orthorhombic Ca$_{3}$F$_{2}$Sn (Cmcm, No. 63), P = 1 GPa
functional: HSE06
calculated energy gap: 1.5 eV

TiCuAl2 (P4/mmm)
functional: PBEsol
remark: without LO-TO splitting
highest Γ-point phonon frequency: 297 1/cm

orthorhombic KTe$_{6}$U$_{2}$ (Immm, No. 71), +0.75% strain applied along the [001] axis
functional: WC
DOS within ~0.2 eV of E$_{F}$: 1.601 states/eV per atom
spin polarization around the Fermi energy: 92.09 %
maximum atom-resolved spin moment: 1.934 Bohr magnetons

Ru2TaVO8 (Imm2), -1.2% biaxial strain in the (010) plane
functional: r2SCAN
d$_{max}$ from V to its first coordination shell: 1.977 Å
ε$_{zz}$ (z normal to the (010) plane): 0.610 %

trigonal HfO$_{2}$ (P3$_{1}$21, No. 152)
functional: GLLB-SC
calculated energy gap: 8.9 eV
experiment: HfO2 (P21/c): band gap = 5.9 eV

AuCu3-type YSn3 (Pm-3m)
functional: PBEsol
remark: without LO-TO splitting
highest Γ-point phonon frequency: 152 1/cm

tetragonal FePdSb (P4/nmm, No. 129)
functional: revTPSS
remark: doubtful: it includes the strain energy of another functional's geometry
formation enthalpy: -0.2 eV atom⁻¹

orthorhombic CoF$_{6}$KNi (Imma, No. 74)
functional: PBE+U
formation enthalpy: -2.5 eV atom⁻¹

orthorhombic Se$_{3}$SrZr (Pnma, No. 62)
functional: LDA
remark: doubtful: it includes the strain energy of another functional's geometry
formation enthalpy: -1.6 eV atom⁻¹

hexagonal Cr$_{3}$Hf$_{2}$N$_{6}$Zr (P$\bar{6}$2m, No. 189)
functional: PBEsol+DMFT
max. long-lived d moment (PM state): 0.576 Bohr magnetons
largest instantaneous d-electron local moment: 1.984 Bohr magnetons
ratio of the quasiparticle effective mass to the band mass: 1.507

tetragonal Pt$_{3}$W (P4/mmm, No. 123)
functional: BEEF-vdW
DOS within ~0.2 eV of E$_{F}$: 0.786 states/eV per atom
mean Fermi velocity ⟨v$_{F}$⟩: 5.064 10⁵ m/s

γ-InSe (R3m), +1.2% biaxial strain in the (10-10) plane
functional: GW (G₀W₀@r2SCAN)
calculated energy gap: 1.4 eV
experiment: unstrained InSe (γ, R3m): band gap = 1.29 eV

tetragonal AlBaFO$_{4}$Sr$_{2}$ (I4/mcm, No. 140), ε$_{biax}$ = -0.8% in the (110) plane
functional: DD-PBE0
calculated lowest direct band-gap energy E$_{dir}$: 7.460 eV

trigonal Ni$_{3}$Pt$_{2}$Sn$_{4}$ (P3m1, No. 156)
functional: r2SCAN
elastic modulus C$_{33}$: 261.8 GPa
elastic modulus C$_{44}$: 59.51 GPa
Poisson's ratio (Voigt–Reuss–Hill average): 0.322
polycrystalline longitudinal elastic wave velocity v$_{l}$: 4.428 km/s
shear sound speed (polycrystalline): 2.272 km/s
Debye temperature (elastic): 292.1 K

Ti4PbC2Se (P-6m2)
functional: r2SCAN
DOS within ~0.2 eV of E$_{F}$: 0.452 states/eV per atom

rhombohedral HfMo$_{2}$N$_{5}$Ti$_{2}$ (R$\bar{3}$m, No. 166)
functional: PET-OMat-S (machine-learned potential)
average volume per atom: 10 Å³ per atom

tetragonal FH$_{5}$K$_{2}$Sn (I4mm, No. 107)
functional: PBEsol
average volume per atom: 15 Å³ per atom

hexagonal CoNbRu (P6$_{3}$/mmc, No. 194)
functional: r2SCAN
elastic modulus C$_{33}$: 448.6 GPa
elastic modulus C$_{44}$: 76.79 GPa
Poisson's ratio (Voigt–Reuss–Hill average): 0.319
polycrystalline longitudinal elastic wave velocity v$_{l}$: 6.309 km/s
shear sound speed (polycrystalline): 3.255 km/s
Debye temperature (elastic): 454.3 K

monoclinic Cs$_{2}$FN$_{2}$ (C2/m, No. 12)
functional: MS1
calculated energy gap: 0.0 eV

tetragonal Hf$_{3}$Pd$_{5}$ (P4/mmm, No. 123)
functional: PBEsol
compression modulus: 179 GPa

orthorhombic ordered MgTe$_{0.2}$Se$_{0.8}$ (Immm, No. 71), ε$_{biax}$ = +2% in the (100) plane
functional: B3PW91
calculated lowest direct band-gap energy E$_{dir}$: 1.919 eV

tetragonal La$_{4}$OPb$_{2}$ (I4/mmm, No. 139)
functional: r2SCAN
average volume per atom: 30 Å³ per atom

C5H12O4 (I-4)
functional: r2SCAN+rVV10
directionally averaged hole effective mass (harmonic mean): 2.888 m_e

monoclinic CdHgS$_{4}$Zn$_{2}$ (Pm, No. 6)
functional: PBEsol
remark: doubtful
static dielectric constant ε$_{0}$: 12